First-principles data

C3H3BrN2O3 (P21/m, no. 11) ((100)-plane biaxial strain: +0.5%) was studied in rVV10, where its volume per atom equals 11.8 Å³/atom.

Within GGA-PBEsol, AgMn2Hf3 (P4/mmm, no. 123) is found to have a volume per atom of 16.6 Å³/atom.

NaCdF3 (R3c) (-2% uniaxial strain along [11-20]) was studied in SevenNet-l3i5 (machine-learned potential), where its volume per atom equals 15.0 Å³/atom.

PbGe2Si5 (Pmm2) (+1.2% uniaxial strain along [001]) was studied in GFN1-xTB (tight binding), where its volume per atom equals 24.9 Å³/atom.

MnCo2Al (Fm-3m) (-1.6% biaxial strain in the (110) plane) was studied in GGA-PBEsol, where its volume per atom equals 10.9 Å³/atom.

LiBaBi (P63/mmc) was studied in GGA-PBEsol, where its volume per atom equals 32.1 Å³/atom.

InTlK4Cl6 (C2/m, no. 12) ((010)-plane biaxial strain: +1%) was studied in r²SCAN, where its volume per atom equals 32.1 Å³/atom.

CdZnFr2As2 (P-6m2, no. 187) ((0001)-plane biaxial strain: +1.5%) was studied in r²SCAN, where its volume per atom equals 35.1 Å³/atom.

PbS (R3m, no. 160) was studied in HSE, where its volume per atom equals 32.1 Å³/atom. When PbS (Fm-3m) is measured, the volume is 26.06 Å³/atom (250 K, diffraction).

Within N12, Al3In2P3S3 (Pmm2, no. 25) is found to have a volume per atom of 22.6 Å³/atom.

Within GGA-PBEsol, Ga3Co4Fe (P4/mmm, no. 123) is found to have a volume per atom of 11.4 Å³/atom.

TiW3S6Te2 (Imm2, no. 44) was studied in HSE06+D3(BJ), where its volume per atom equals 18.6 Å³/atom.

Y3Os2Au (P4/mmm) was studied in PET-OMat-S (machine-learned potential), where its volume per atom equals 21.0 Å³/atom.

Sr2LiAgIn4Sn2 (Amm2) was studied in HSE, where its volume per atom equals 27.1 Å³/atom.

Within EAM (force field), Ni2PtCo3 (P2/m, no. 10) is found to have a volume per atom of 11.5 Å³/atom.

Within DFT-LDA, CdAu5 (P-62m, no. 189) is found to have a volume per atom of 17.1 Å³/atom.

V5Ir (Cmmm) (+3% biaxial strain in the (100) plane) was studied in PET-OMAD-S (machine-learned potential), where its volume per atom equals 13.3 Å³/atom.

SiSb2Te4 (R-3m, no. 166) (R-3m ordering, 20% unlike pairs) was studied in rev-vdW-DF2, where its volume per atom equals 29.9 Å³/atom.

Within r²SCAN, PtMnPb2O6 (R-3) is found to have a volume per atom of 12.1 Å³/atom.

Within r2SCAN+rVV10, Bi2Ge3S3Te3 (R3m, no. 160) is found to have a volume per atom of 26.5 Å³/atom.

Within r²SCAN, NiZrGe (Pnma, no. 62) ([100] axis strained uniaxially by +3%) is found to have a volume per atom of 15.8 Å³/atom.

ordered Ba0.25Ca0.75O3 (C2, no. 5) was studied in SevenNet-l3i5 (machine-learned potential), where its volume per atom equals 14.2 Å³/atom.

MgCu2I4 (Cmmm, no. 65) was studied in PET-OMAD-S+D3(BJ) (machine-learned potential), where its volume per atom equals 24.7 Å³/atom.

Within PET-OMat-S (machine-learned potential), Sc2S2Te (Immm, no. 71) is found to have a volume per atom of 25.3 Å³/atom.